First-principles data

Formula, Space group, Case, Method, Remark, ω_max(Γ) [cm-1], experiment
CdZnTe₂, "P4̄m2, no. 115", (110) in-plane biaxial strain of -2.4%, bond-order (force field), without LO-TO splitting, 244, -
CuPt-type InGaP₂, -, (0001) in-plane biaxial strain of +3%, PBE+D3(BJ), without LO-TO splitting, 347, "unstrained InGaP2 (alloy, F-43m): highest zone-centre phonon = 372 cm⁻¹ (infrared transmission)"
In₃AlO₆, "R3, no. 146", -, PBEsol, without LO-TO splitting, 628, -
Ga2SeS, R3m, -, LDA, without LO-TO splitting, 340, "GaSe0.5S0.5 (alloy, layered hexagonal, P63/mmc): highest zone-centre phonon = 340 cm⁻¹ (Raman spectroscopy)"
SnPBr, "P3m1, no. 156", -, r²SCAN+rVV10, without LO-TO splitting, 316, -
CuPt-ordered Ga₂PAs, -, uniaxially strained by +3% along [0001], PBE, without LO-TO splitting, 320, -
MgCd2Te3, P3m1, "+2% biaxial strain in the (0001) plane, other dimensions held", PBEsol, without LO-TO splitting, 244, -
PbSi₇C₈, "P3m1, no. 156", at 10 GPa, r²SCAN, without LO-TO splitting, 1003, -
ScTa, "P4/mmm, no. 123", -, MACE-MPA-0 (machine-learned potential), without LO-TO splitting, 81, -
α-cristobalite GeO2, P41212, -, PBEsol+D3(BJ), without LO-TO splitting, 839, "GeO2 (rutile, P42/mnm): highest zone-centre phonon = 870 cm⁻¹ (single crystal, B2g, Raman)"
PbTiO₃, "Pm3̄m, no. 221", at 8 GPa, PBEsol, without LO-TO splitting, 533, "PbTiO3 (tetragonal perovskite, P4mm) at ambient pressure: highest zone-centre phonon = 626.8 cm⁻¹ (ceramic, 300 K, unpolarised Raman)"
TiSiO₄, "Fmmm, no. 69", -, rigid-ion Morse (force field), without LO-TO splitting, 1025, -
ZrNbNO₃, "P2₁, no. 4", -, PBEsol, without LO-TO splitting, 769, -
B1 HfN, -, at 20 GPa, PBE, without LO-TO splitting, 543, -
MoSeTe, -, "isolated sheet, +1.5% in-plane uniaxial strain perpendicular to the shortest lattice vector", PBEsol, without LO-TO splitting, 320, -
GaAs, -, under +6.75% shear between [110] and [001], PBE, without LO-TO splitting, 261, unstrained GaAs (F-43m): highest zone-centre phonon = 268.2 cm⁻¹ (far-infrared ellipsometry)
MgCdZn₂Se₄, "Amm2, no. 38", -, SevenNet-l3i5 (machine-learned potential), without LO-TO splitting, 277, -
rock-salt InN, Fm-3m, -, GFN1-xTB (tight binding), without LO-TO splitting, 256, "InN (F-43m): highest zone-centre phonon = 457 cm⁻¹ (film, Raman scattering)"
Ca₂PI, "R3̄m, no. 166", uniaxially strained by +1.2% along [112̄0], PBE, without LO-TO splitting, 246, -
Rb₂LiRhBr₆, "P3̄m1, no. 164", -, PET-MAD-S 1.6 (machine-learned potential), without LO-TO splitting, 294, -
AlBNP, "P6̄m2, no. 187", -, PBE+D3(BJ), without LO-TO splitting, 1026, -
BaMgTi2O6, Amm2, -, PBE, without LO-TO splitting, 791, -
CdMn3Se4, P3m1, -, MACE-MPA-0 (machine-learned potential), without LO-TO splitting, 201, -
W₂MoO₉, "Cmmm, no. 65", -, PBE, without LO-TO splitting, 937, -
AlCu, "Pm3̄m, no. 221", -, SevenNet-l3i5 (machine-learned potential), without LO-TO splitting, 210, -
wurtzite GaP, P63mc, "+4.5% biaxial strain in the (11-20) plane, other dimensions held", PBEsol, without LO-TO splitting, 329, unstrained GaP (F-43m): highest zone-centre phonon = 364.2 cm⁻¹ (far-infrared ellipsometry)
AlGaN2, R3m, -, MACE-MPA-0 (machine-learned potential), without LO-TO splitting, 710, -
W₄CoNi, "R3̄m, no. 166", -, PET-OMat-S (machine-learned potential), without LO-TO splitting, 227, -
GeSc₄Te₇, "P3̄m1, no. 164", -, rev-vdW-DF2, without LO-TO splitting, 253, -
Pb₂SnTiO₆, "Amm2, no. 38", -, MACE-MPA-0 (machine-learned potential), without LO-TO splitting, 736, -
Sn₂GeSi, "P4̄m2, no. 115", at 4.5 GPa, GFN1-xTB (tight binding), without LO-TO splitting, 375, -
Sr2ZrTiO6, I4/m, -, PBEsol, without LO-TO splitting, 807, -